formula  symmetry  method  atomic volume [Å³/atom]  experiment
KBF₄Xe₂  I4̄  r²SCAN+rVV10  28.9  -
AlCuGe₂N₄  Pc  r²SCAN+rVV10  10.9  -
Mn-Fe-Rh compound Mn₃FeRh₆  Cm  r²SCAN  13.8  -
cubic In₂ZnS₄  Fd3̄m  HSE  21.5  volume = 21.21 Å³/atom (diffraction)